Compound  Symmetry  System  Functional  Remark  Result  lab value
AuAlS2  R-3m  -  SG4  -  formation energy -0.68 eV/atom  -
monoclinic Nb2VAl3 intermetallic  C2/m  -  PBEsol  doubtful: the cell and its end members may not have kept one structure  energy of mixing from VAl and NbAl in the Cmmm structure 6.565 meV/atom  -
monoclinic potassium silver oxide KAgO2  C2/c  -  PBEsol  without LO-TO splitting  highest zone-center phonon 590 cm-1  -
NaCl-type CdSe  -  biaxially strained by +2.4% in the (110) plane, cell otherwise fixed  HSE06  doubtful  calculated band gap 0.45 eV  unstrained CdSe (hexagonal, P63mc): band gap = 1.75 eV (293 K)
rhombohedral zinc manganese tin oxide ZnMn2SnO6  R3  -  PET-OMat-S (machine-learned potential)  -  shear modulus (Hill average) 53.99 GPa; Young's modulus (Hill average) 143.6 GPa; elastic constant C11 257.5 GPa; elastic constant C12 121.6 GPa; elastic constant C13 87.62 GPa; elastic constant C33 183.3 GPa  -
LaAgGa2  R-3m  -  AM05  -  formation energy -0.49 eV/atom  -
monoclinic strontium magnesium cobalt oxide Sr3Mg2CoO6  C2  -  r2SCAN+rVV10  -  formation energy -2.61 eV/atom  -
monoclinic AlGaSTe2  Cc  -  PBEsol  -  volume 28.2 Å³/atom  -
CuIn  P63/mmc  +1.5% uniaxial strain along [1-100]  r2SCAN+D3(BJ)  -  volume 18.3 Å³/atom  -
α-quartz GeO2  P3121  -1.5% biaxial strain in the (0001) plane  PBEsol  without LO-TO splitting  highest zone-center phonon 900 cm-1  unstrained GeO2 (P3121): highest zone-centre phonon = 960 cm⁻¹ (Raman)
cubic Mn  Fm-3m  -  PBEsol  -  density of states within about 0.4 eV of the Fermi level 1.450 states/eV per atom  -
tetragonal lead tin selenide Pb7SnSe8  P4/mmm  -  r2SCAN  -  volume 29.3 Å³/atom  -